First-principles data

[HSE06] MgY2 in I4/mmm, +2.25% biaxial strain in the (100) plane: volume per atom = 30.7 Å^3/atom
[HSE06] orthorhombic Cu2PbSe2Te in Imm2, fixed Cu2GeSe2Te cell: mean density of states in a window of roughly ±0.2 eV centred on E_F = 0.144 states/eV per atom
[r²SCAN] CrB-type TaB: volume per atom = 11.3 Å^3/atom [experiment: volume = 11.21 Å³/atom (diffraction)]
[r²SCAN] InAl3AsSb3 in Pmm2: Voigt–Reuss–Hill shear modulus = 31.33 GPa, Young's modulus E in the Hill approximation = 79.32 GPa, Poisson's ratio (Hill) = 0.266, Vickers hardness H_V from an empirical formula = 4.731 GPa, polycrystalline P-wave velocity = 4.649 km/s
[r²SCAN] tetragonal ScAuSn5 in P4/mmm: volume per atom = 25.2 Å^3/atom
[AM05] rhombohedral KHCl2 in R-3m (remark: without LO-TO splitting): maximum zone-center phonon frequency (no LO-TO splitting) = 967 cm^-1
[r2SCAN+D3(BJ)] rhombohedral Hf5C4O in R-3m, fixed Ti5C4O cell: computed band gap E_g = 0.00 eV
[MS2] Au3VSSe3 in R3m: computed minimum direct band gap = 0.926 eV
[r²SCAN] hexagonal Co2Au2InSb in P-6m2: mean density of states in a window of roughly ±0.2 eV centred on E_F = 0.778 states/eV per atom, spin polarisation near the Fermi level = -70.94 %, maximum atom-resolved spin moment = 1.051 Bohr magnetons
[MACE-MPA-0 (machine-learned potential)] trigonal CoAuAg4Sn6 in P-3m1 (remark: without LO-TO splitting): maximum zone-center phonon frequency (no LO-TO splitting) = 178 cm^-1
[r²SCAN] SrIrPdO6 in P312: D_calc = 6.332 g/cm3, lattice constant a = 5.214 Å, lattice parameter c = 5.370 Å
[PET-MAD-S 1.6 (machine-learned potential)] monoclinic ordered Zn0.4Cd0.6Se0.2Te0.8 in Cm: frequency of the lowest Γ-point optical mode (negative values denote imaginary frequencies) = 33.57 cm^-1